When a selenium dopant on an antimony site in ordered AlP0.5As0.25Sb0.25 (R3m) (1 in 4) is calculated with PBE, the computed largest spacing between adjacent energy levels near the Fermi level is 0.618 eV and the computed highest occupied to lowest unoccupied eigenvalue gap is 0.000 eV.
When a neutral missing oxygen atom (site 2 of 2) in ordered Ga1.5Al0.5O3 (R3) (40-atom cell) is calculated with r2SCAN, the computed largest spacing between adjacent energy levels near the Fermi level is 3.123 eV and the computed highest occupied to lowest unoccupied eigenvalue gap is 3.123 eV. In experiments on Ga1.5Al0.5O3 (alloy, monoclinic beta, C2/m), the band gap is 5.15 eV (film, XPS energy loss onset).
When an indium dopant on a zinc site in ordered Cd0.5Zn0.5SnO3 (R3) (1 in 4) is calculated with PBE+D3, the computed largest spacing between adjacent energy levels near the Fermi level is 0.819 eV and the computed highest occupied to lowest unoccupied eigenvalue gap is 0.000 eV.
When ordered GeS0.25Te0.75 (Pm) is calculated with r2SCAN, the computed largest spacing between adjacent energy levels near the Fermi level is 0.342 eV and the computed highest occupied to lowest unoccupied eigenvalue gap is 0.342 eV.
When a neutral Mg-on-Ge antisite in Mg2TiGeO6 (R3) (40-atom cell) is calculated with PBE, the computed largest spacing between adjacent energy levels near the Fermi level is 3.176 eV and the computed highest occupied to lowest unoccupied eigenvalue gap is 0.025 eV.
We ran r²SCAN+D3(BJ) on a neutral Se interstitial in BiSeI (Pnma) (24-atom cell) and found that its computed largest spacing between adjacent energy levels near the Fermi level is 1.256 eV and its computed highest occupied to lowest unoccupied eigenvalue gap is 1.256 eV. Experiment gives undoped BiSeI (Pnma) a band gap of 1.29 eV (powder, diffuse reflectance).
We ran HSE03 on WMoSe4 (P-6m2) (under -1.2% of biaxial strain in the (0001) plane) and found that its computed largest spacing between adjacent energy levels near the Fermi level is 1.146 eV and its computed highest occupied to lowest unoccupied eigenvalue gap is 1.146 eV. Measurements on Mo0.5W0.5Se2 (monolayer, P63/mmc) find an optical gap of 1.57 eV (monolayer, 300 K, photoluminescence).
We ran HSE06@PBE on a hafnium dopant on a germanium site in rutile germania (P42/mnm) (1 in 8) and found that its computed largest spacing between adjacent energy levels near the Fermi level is 3.505 eV and its computed highest occupied to lowest unoccupied eigenvalue gap is 3.505 eV. Experimentally, undoped GeO2 (rutile, P42/mnm) has a band gap of 4.6 eV (single crystal, spectroscopic ellipsometry).
When Al2 B3 Ga1 N6 (Cm) is calculated with HSE06@PBE, the computed largest spacing between adjacent energy levels near the Fermi level is 5.607 eV and the computed highest occupied to lowest unoccupied eigenvalue gap is 5.607 eV.
We ran HSE06 on a gold dopant on a zinc site in Mg2 S3 Zn1 (P-3m1) (1 in 4) (remark: doubtful: a missing or small moment may come from starting with too little spin, or none) and found that its computed largest spacing between adjacent energy levels near the Fermi level is 0.697 eV, its computed highest occupied to lowest unoccupied eigenvalue gap is 0.000 eV, its total magnetic moment per cell is 0.000 Bohr magnetons and its maximum atom-resolved spin moment is 0.000 Bohr magnetons.
We ran PBEsol on a nitrogen dopant on an oxygen site (6-fold site) in ordered SrZr0.5Ti0.5O3 (I4/m) (4.17% N) and found that its computed largest spacing between adjacent energy levels near the Fermi level is 2.093 eV and its computed highest occupied to lowest unoccupied eigenvalue gap is 0.000 eV.
We ran HSE06 on ordered In0.5Al0.5N (P3m1) (under +1.5% of biaxial strain in the (0001) plane (on the ordered crystal's own axes)) and found that its computed largest spacing between adjacent energy levels near the Fermi level is 1.991 eV and its computed highest occupied to lowest unoccupied eigenvalue gap is 1.991 eV. Experimentally, In0.5Al0.5N (alloy, wurtzite, P63mc) has an optical gap of 2.56 eV (film, sputtered on sapphire, degenerate n-type 10^20-10^21 cm-3, Burstein-Moss shifted).
When a neutral arsenic antisite on the boron site (next to 6 B) in icosahedral boron arsenide (B6As) (56-atom cell) is calculated with revPBE, the computed largest spacing between adjacent energy levels near the Fermi level is 1.244 eV and the computed highest occupied to lowest unoccupied eigenvalue gap is 0.061 eV. Measurements on undoped B6As (R-3m) find a band gap of 3.47 eV.
When the neutral oxygen self-interstitial in potassium zirconate (Pnma) (24-atom cell) is calculated with PBE0@PBE, the computed largest spacing between adjacent energy levels near the Fermi level is 6.156 eV and the computed highest occupied to lowest unoccupied eigenvalue gap is 6.156 eV.
When a neutral Te vacancy (site 5 of 5) in In7Te10 (R32) (34-atom cell) is calculated with HSE06@PBE, the computed largest spacing between adjacent energy levels near the Fermi level is 1.280 eV and the computed highest occupied to lowest unoccupied eigenvalue gap is 1.280 eV.
We ran PBE0 on ordered Sn0.25Ge0.25Si0.5O2 (Pm) and found that its computed largest spacing between adjacent energy levels near the Fermi level is 4.969 eV and its computed highest occupied to lowest unoccupied eigenvalue gap is 4.969 eV.
When Ag1 Br1 Ga1 N1 (R3m) is calculated with r²SCAN+D3(BJ), the computed largest spacing between adjacent energy levels near the Fermi level is 0.207 eV and the computed highest occupied to lowest unoccupied eigenvalue gap is 0.179 eV.
When a neutral missing lead atom (next to 2 Se and 4 Te) in ordered PbSe0.5Te0.5 (P4mm) (32-atom cell) is calculated with PBEsol, the computed largest spacing between adjacent energy levels near the Fermi level is 0.355 eV and the computed highest occupied to lowest unoccupied eigenvalue gap is 0.000 eV. Experimentally, undoped PbSe0.5Te0.5 (alloy, Fm-3m) has a band gap of 0.3 eV (300 K, optical gap).
We ran B3LYP on Ag2 Ba1 Se4 Sn1 (I222) (remark: doubtful) and found that its computed largest spacing between adjacent energy levels near the Fermi level is 1.475 eV. In experiments on it, the band gap is 1.42 eV (298 K, diffuse reflectance).
We ran r²SCAN0 on a neutral missing sulfur atom (next to 1 Sn and 2 Zr) in S8 Sn1 Ti1 Zr2 (C2/m) (24-atom cell) and found that its computed largest spacing between adjacent energy levels near the Fermi level is 1.985 eV and its computed highest occupied to lowest unoccupied eigenvalue gap is 1.985 eV.
We ran PW91 on a neutral missing cadmium atom in cadmium gallate spinel (28-atom cell) and found that its computed largest spacing between adjacent energy levels near the Fermi level is 1.410 eV and its computed highest occupied to lowest unoccupied eigenvalue gap is 0.000 eV. In the lab, undoped CdGa2O4 (Fd-3m) shows a band gap of 3.5 eV (powder, diffuse reflectance).
When ScPb2NbO6 (Amm2) is calculated with r2SCAN, the computed largest spacing between adjacent energy levels near the Fermi level is 2.855 eV and the computed highest occupied to lowest unoccupied eigenvalue gap is 2.855 eV. In experiments on ScPb2NbO6 (alloy, Pm-3m), the band gap is 3.2 eV (optical absorption edge).
When a neutral missing oxygen atom (next to 1 Ta) in O8 Sc1 Ta2 Y1 (P2) (24-atom cell) is calculated with PBE, the computed largest spacing between adjacent energy levels near the Fermi level is 2.790 eV and the computed highest occupied to lowest unoccupied eigenvalue gap is 1.053 eV.
When Hg1 Na2 O2 (I4/mmm) is calculated with HSE06@PBE, the computed largest spacing between adjacent energy levels near the Fermi level is 3.188 eV and the computed highest occupied to lowest unoccupied eigenvalue gap is 3.188 eV.